Calculated properties

| crystal | symmetry | system | functional | remark | result | measured |
|---|---|---|---|---|---|---|
| trigonal S1 Se1 W1 | No. 156 | 2D form, 4 layers | PBE | doubtful: the gap is so narrow that the bands may be crossed or inverted | calculated band gap 0.04 eV | S1 Se1 W1 (P3m1): optical gap = 1.9 eV (film, 1 layer, 0 K, photoluminescence) |
| trigonal Ba1 Mg2 P2(11-20) | No. 164 | 6.6 Å film | PBE0@PBE | - | calculated smallest direct gap 2.491 eV | - |
| monoclinic Al2 Ga2 In1 N6 Sc1 | No. 8 | - | LDA | doubtful: it includes the strain energy of another functional's geometry | energy of mixing from InGa3Al2N6 and InSc3Al2N6 in the Cm structure 13.42 meV/atom | - |
| SnGe2Si11C2 | Cm | - | PBEsol | - | density of states within about 0.4 eV of the Fermi level 0.169 states/eV per atom; energy of mixing from Ge3Si11C2 and Sn3Si11C2 in the Cm structure 21.59 meV/atom | - |
| rhombohedral Mg1 Pb1 Se1 Te1 | No. 160 | - | r2SCAN | - | lattice constant a 4.243 Å; lattice constant c 21.32 Å; density 6.563 g/cm³; mean distance to the nearest neighbour 2.937 Å; shortest distance between two atoms 2.777 Å | - |
| monoclinic Al3 As2 O12 P1 | No. 5 | - | PBE | - | energy of mixing from AlAsO4 and AlPO4 in the P3121 structure 0.964 meV/atom | - |
| rhombohedral Al7 Ga1(11-20) | No. 166 | 6.9 Å film | WC | doubtful | density of states at the Fermi level 0.291 states/eV per atom | - |
| chalcopyrite CuInS2 | I-42d | (110) surface, 3.9 Å film | r2SCAN | - | mean distance to the nearest neighbour 2.308 Å; distance between the film's outermost nuclei 2.514 Å; shortest distance between two atoms 2.205 Å | - |
| CoRuSi4 | P4/mmm | - | LDA | doubtful: the cell and its end members may not have kept one structure | energy of mixing from CoSi2 and RuSi2 in the Fm-3m structure -14.37 meV/atom | - |
| cubic lutetium dihydride(111) | - | 5.8 Å film | r²SCAN+D3(BJ) | - | density of states within about 0.2 eV of the Fermi level 0.215 states/eV per atom | - |
| gamma-Ba4Ta2O9 | No. 176 | Mo substitutional on Ta, 1 in 4 | r2SCAN | - | substitution energy 3.98 eV | - |
| monoclinic Ge1 Si5 | No. 12 | - | GFN1-xTB (tight binding) | - | bulk modulus 83 GPa | - |
| tetragonal Ge2 Ru2 Th1 | No. 139 | neutral missing Ru atom, 25-atom cell | PBEsol | - | density of states within about 0.4 eV of the Fermi level 0.551 states/eV per atom | - |
| monoclinic B8 Cr1 Mn1 | No. 12 | - | PBE | without LO-TO splitting | highest zone-center phonon 947 cm-1 | - |
| orthorhombic As1 P1 Sn1 Zn1 | No. 25 | - | PBE | - | lattice constant a 4.120 Å; lattice constant b 4.128 Å; lattice constant c 5.796 Å | - |
| rhombohedral Se1 Te1 Zn2(11-20) | No. 160 | 8.3 Å film | Stillinger-Weber (force field) | - | surface energy 0.78 J/m2 | - |
| Ti4CdAlC2 | P-6m2 | - | PBEsol | - | lattice constant a 3.050 Å; lattice constant c 14.00 Å | - |
| monoclinic Al1 La1 O8 Ta2 | No. 5 | - | PBE0@PBE | - | calculated widest gap near the Fermi level 5.891 eV; calculated gap between filled and empty levels 5.891 eV | - |
| rhombohedral aluminium sulphide(10-11) | No. 167 | 7.5 Å film | PBE+D3 | - | ionization potential 6.82 eV | - |
| pyrite-type copper disulphide(001) | - | 5.7 Å film | PBEsol | - | mean distance to the nearest neighbour 2.157 Å; distance between the film's outermost nuclei 4.092 Å; shortest distance between two atoms 2.062 Å | - |
| kalsilite KAlSiO4 | No. 159 | Ga substitutional on Si, 1 in 6 | r2SCAN | - | substitution energy 6.43 eV | - |
| rhombohedral Al2 Ga1 O6 Sc1 | No. 146 | - | PW91 | - | hole mass (harmonic mean over directions) 1.649 m_e | - |
| CuPt-ordered GaAlAs2 | R3m | (11-20) surface, 10.2 Å film | PBE | - | ionization potential 5.14 eV | - |
| tetragonal As3 K1 Zn4 | No. 123 | neutral missing K atom, 32-atom cell, from the pure elements | PBEsol | - | formation energy 1.90 eV | - |